r²SCAN+SOC run on Cu2SnS2Se(110) [Cmc21], 11.6 Å film finished: surface energy per unit area = 0.44 J/m²
HSE06 run on MgNi2AuN (magnesium nickel gold nitride) [P4/mmm] finished: heat of formation = -0.22 eV atom⁻¹
r²SCAN0 run on stannite Cu2CdGeSe4 finished: theoretical E_LUMO − E_HOMO = 1.681 eV
MGGAC run on Lu4Ru7Ge6 [Im-3m], neutral Ru-on-Lu antisite, 34-atom cell finished: DOS near EF (about ±0.4 eV) = 0.635 states/eV per atom
HSE06 run on BaSrFeO4 (barium strontium iron oxide) [Cmcm], neutral H interstitial (H_i), 28-atom cell finished: net magnetic moment of the simulation cell (spin only) = 17 μ_B, largest atomic spin magnetic moment = 3.974 μ_B
GW (G0W0 from r²SCAN) run on In6AlSb7 (indium aluminum antimonide) [R3], neutral Al-on-In antisite defect (Al_In) (site 2 of 2), 42-atom cell finished: theoretical largest eigenvalue gap in the neighborhood of the Fermi level = 0.555 eV, theoretical E_LUMO − E_HOMO = 0.555 eV
HSE06 run on intermetallic Y2In3 [Fdd2], substitutional Ga impurity at the In site (Ga_In) (11-fold site), 1 in 18 finished: DOS near EF (about ±0.4 eV) = 0.570 states/eV per atom
HSE06 run on KZn4P3 (potassium zinc phosphide) [R-3m] finished: average volume per atom = 20.3 A^3/atom; vs expt.: volume = 20.19 Å³/atom (200 K, diffraction)